Computed values

Formula  Space group  System  Method  Calculated E_gap [eV]  experiment
HfIrGa  F-43m, No. 216  in the HfIrSn lattice  HSE06 hybrid DFT  0.00  -
AcRhH6  R-3m, No. 166  (0001) plane strained biaxially by -1%  sX-LDA  2.71  -
Zr4InC2S  P-6m2, No. 187  -  HSE06 hybrid DFT  0.00  -
Ga6AlAsSb6  Imm2, No. 44  -1% axial strain in the [100] direction  HSE06 hybrid DFT  0.86  -
YSc3O8  Cm, No. 8  (010) plane strained biaxially by +0.8%  r2SCAN0  6.40  -
Hf3ZrMo6Cr2  R3m, No. 160  -  r2SCAN meta-GGA  0.00  -
MgMnCo4Au2N2  I4/mmm, No. 139  -  HISS  0.00  -
Mg2Cd3HgSe6  P3m1, No. 156  -  HISS+SOC  1.52  -
Ba3SiO  Imma, No. 74  under an applied pressure of 6 GPa  DFT (PBEsol)  0.00  Ba3SiO (orthorhombic inverse perovskite, Pnma) at ambient pressure: band gap 0.62 eV (ceramic, 300 K, diffuse reflectance)
HfNb3Ti2N6  P3m1, No. 156  in the HfNb3V2N6 lattice  HSE06 hybrid DFT  0.00  -
LaRh2Zn3  P6/mmm, No. 191  +1% axial strain in the [1-100] direction  HSE06 hybrid DFT  0.00  -
Mg3Nb2O8  C2/m, No. 12  -3% axial strain in the [001] direction  HSE06 hybrid DFT  6.13  -
YCd2SbO6  R3, No. 146  -  DD-RSH-CAM  4.78  -
CaZn  Pm-3m, No. 221  -  DFT-LDA  0.00  -
MgAs2  I4122  -  DD-RSH-CAM  1.45  -
KTaAs2  I-42d, No. 122  -  HSEsol  0.99  -